Computed values

Task: estimate the r2SCAN meta-GGA result for V2Sn (I4/mmm).
Answer: electronic density of states near the Fermi level (within about 0.2 eV) 0.636 states/eV per atom and mean Fermi velocity ⟨v_F⟩ 3.376 10⁵ m/s

Q: What does HSE06 hybrid DFT give for AgSn2 (Fm-3m) (-1.6% biaxial strain in the (111) plane)?
A: The electronic density of states near the Fermi level (within about 0.2 eV) is 0.399 states/eV per atom and the mean in-plane normal stress in the tension-positive convention is 1.646 GPa.

Task: estimate the rev-vdW-DF2 result for TiAg2Zn (I4/mmm).
Answer: electronic density of states near the Fermi level (within about 0.2 eV) 0.515 states/eV per atom and mean Fermi velocity ⟨v_F⟩ 4.021 10⁵ m/s

Q: What does PBEsol+SOC give for MnCo2Pd (P4mm) (at 9 GPa)?
A: The electronic density of states near the Fermi level (within about 0.2 eV) is 0.767 states/eV per atom, the highest spin moment of any atom is 3.413 μB and the largest single-atom μ_orb (magnitude) is 0.080 μB.

Q: What does r2SCAN meta-GGA give for ZrTaSi (I4/mmm)?
A: The electronic density of states near the Fermi level (within about 0.2 eV) is 0.471 states/eV per atom, the intraband plasma frequency ω_p (isotropic average) is 4.206 eV, the unscreened plasma energy in the basal plane is 4.544 eV, the ω_p ∥ c is 3.431 eV, the bulk resistivity × MFP, directional mean is 15.85 10⁻¹⁶ Ω m² and the ρλ perpendicular to the c-axis is 14.23 10⁻¹⁶ Ω m².

Q: What does r²SCAN+D3(BJ) give for Pd2Si (Immm)?
A: The electronic density of states near the Fermi level (within about 0.2 eV) is 0.302 states/eV per atom, the mean Fermi velocity ⟨v_F⟩ is 9.088 10⁵ m/s, the intraband plasma frequency ω_p (isotropic average) is 7.385 eV, the unscreened plasma energy in the basal plane is 7.897 eV, the ω_p ∥ c is 6.235 eV and the bulk resistivity × MFP, directional mean is 8.881 10⁻¹⁶ Ω m².
Experimentally, Pd2Si (P-62m) has a plasma energy of 2.8 eV (Drude fit to optical constants).

Task: estimate the DFT (PBEsol) result for BaNaMg2In2 (P-3m1).
Answer: electronic density of states near the Fermi level (within about 0.2 eV) 0.690 states/eV per atom, arithmetic mean of the Voigt and Reuss shear moduli 15.20 GPa, Young's modulus (Voigt–Reuss–Hill average) 38.63 GPa, C11 60.29 GPa, C12 21.17 GPa and C13 15.30 GPa

Q: What does HSE06 hybrid DFT give for Hf4Ga2CN (P-3m1) (in the Ti4Ga2CN lattice)?
A: The electronic density of states near the Fermi level (within about 0.2 eV) is 0.231 states/eV per atom.